YLaO3(11-20) surface (P3m1, no. 156), d_slab = 3.8 Å by WC (remark: doubtful: it includes the strain energy of another functional's geometry) → specific surface energy 1.12 J m⁻²
AlCsH4 (Pnma, no. 62), Co_{Al} defect, 1 out of 4 by HSEsol → computed largest E_g near the Fermi energy 4.266 eV, computed E_gap (HOMO-LUMO) 4.266 eV
CaF2-type CoSi2, neutral B_{i} defect, 48-atom supercell by DFT (PBE) → average DOS within approximately ±0.4 eV of the Fermi level 0.279 states/eV per atom
Ge2BiSb3Te8 (Pm) by r2SCAN meta-GGA → atomic volume 31.6 Å³/atom
4H-SiC (P63mc) by AM05 → computed largest E_g near the Fermi energy 2.129 eV, computed E_gap (HOMO-LUMO) 2.129 eV; vs experimental value: band gap = 3.2 eV (4H, indirect)
Mg2CdZnO4 (Cm), neutral Zn vacancy (site 1 of 2), 32-atom cell, from the pure elements by MACE-MPA-0 (machine-learned potential) → defect formation enthalpy ΔH_f 3.31 eV
W2NbS6, 2D sheet by r2SCAN meta-GGA → lattice constant a 3.250 Å, b-axis length 16.92 Å, thickness between the outermost atoms 3.115 Å
Al2BiLaO6(100) surface (I-42m, no. 121), d_slab = 8.1 Å by DFT (PBE) → specific surface energy 1.08 J m⁻²
VMoW2O10 (Cm) by DFT (PBEsol) → mass per unit volume 6.268 g/cm3, mean nearest-neighbour distance 1.880 Å, lattice constant a 7.540 Å, b-axis length 7.498 Å, lattice constant c 6.596 Å, interaxial angle β in the conventional cell 106.6 °
Ga2AlAsSb2 (P21), Zn substituting for Ga (next to 4 Sb), 1 in 8 by PET-MAD-S 1.6 (machine-learned potential) → substitutional energy 0.36 eV
α-As2Te3 (C2/m, no. 12), 2D sheet, number of layers: 1 by HSE06@PBE → computed minimum direct band gap 1.192 eV; vs experimental value: bulk As2Te3 (C2/m): band gap = 1.0 eV (298 K)
Bi2ScSbS3Te3 (Cm) by DFT-LDA (remark: doubtful: it includes the strain energy of another functional's geometry) → ΔE_f -0.59 eV atom⁻¹
LaCsS2 (R-3m, no. 166), neutral v_{La} defect, +2% biaxial epitaxial strain on (0001) (ordered-phase indexing), 28-atom simulation cell by r2SCAN meta-GGA → total spin moment m_s of the cell 3 μ_B, largest atomic spin magnetic moment 0.328 μ_B
Pd3Sb4 (C2/m, no. 12) by DFT (PBEsol) → average bond length from Pd to its 8 closest atoms 2.808 Å
GeC (R-3m, no. 166) by PET-OMat-S (machine-learned potential) → atomic volume 12.6 Å³/atom
CuSe (F-43m), (110) surface, 3.8 Å film by r2SCAN meta-GGA → specific surface energy 0.46 J m⁻²
NiCsCl3 (P63/mmc, no. 194), Cu_{Ni} defect, 16.7% Cu-doped by DFT (PBEsol) → computed largest E_g near the Fermi energy 0.893 eV, computed E_gap (HOMO-LUMO) 0.055 eV; vs experimental value: undoped NiCsCl3 (P63/mmc): optical gap = 3.51 eV (powder, diffuse reflectance)
PbMg(100) surface (Pmma, no. 51), d_slab = 10.7 Å by DFT (PBEsol) → mean nearest-neighbour distance 3.142 Å, slab thickness between the outermost nuclei 7.862 Å, minimum atomic pair distance r_min 3.123 Å
hexagonal Laves phase Fe2Ti(10-10) surface, d_slab = 7.9 Å by DFT-LDA → total magnetic moment per atom 0.61 μB/atom
Sb2SSeTe (R3m, no. 160), neutral Se_{S} defect, supercell size: 35 atoms, reference: pure elements by DFT-LDA → defect formation enthalpy ΔH_f 0.23 eV
AlGa2As3 (P3m1, no. 156), neutral v_{As} defect (next to 1 Al and 3 Ga), 24-atom supercell by HSEsol (remark: doubtful: the step to a band edge, which was taken from another method's bands, may not hold here) → computed E_gap (HOMO-LUMO) 0.000 eV
ordered Sn0.5Ge0.25Si0.25 (R-3m, no. 166) by DFT (PBEsol) → lattice constant a 4.259 Å, lattice constant c 42.38 Å
Al2GaIn2As5(11-20) surface (R3m, no. 160), d_slab = 6.2 Å by DFT-LDA → computed band gap E_g 0.33 eV
SiGe3N4O2 (P1, no. 1) by DFT (PBEsol) (remark: doubtful) → m_h* (harmonic average over directions) 2.499 m0
CoTi, (110) film, about 8 Å thick, with Pt for the outermost Ti by DFT (PBE) → work function φ 4.90 eV
SnPtS2Se2 (Pm), sheet, 1 layer by r²SCAN+rVV10 → mean nearest-neighbour distance 2.472 Å, thickness between the outermost atoms 2.912 Å, lattice constant a 3.676 Å, b-axis length 6.345 Å
WTaS4 (Cm, no. 8), 2D sheet, number of layers: 1 by PET-OMat-S (machine-learned potential) (remark: doubtful: it includes the strain energy of another functional's geometry) → ΔE_f -0.94 eV atom⁻¹
TiO2 (Pnma, no. 62), neutral v_{O} defect (3-fold site), 24-atom supercell by r²SCAN+rVV10 → computed largest E_g near the Fermi energy 2.774 eV, computed E_gap (HOMO-LUMO) 0.463 eV; vs experimental value: TiO2 (TiO2(B)): band gap = 3.0 eV (n-type)
Bi2OSe2 (P4/nmm, no. 129) by HSE06@PBE → computed band gap E_g 1.02 eV
SnMg2SiN4 (I-4, no. 82) by DFT (PBE) → Debye temperature from elastic constants 615.3 K
Ag, (0001) thin film, around 14 angstroms thick, outermost silver swapped out for nickel by DFT (PBE) → average DOS within approximately ±0.2 eV of the Fermi level 1.176 states/eV per atom, spin polarization near E_F -71.67 %
MgZnF4 (P-421m) by PBEsol+D3(BJ) → computed band gap E_g 4.51 eV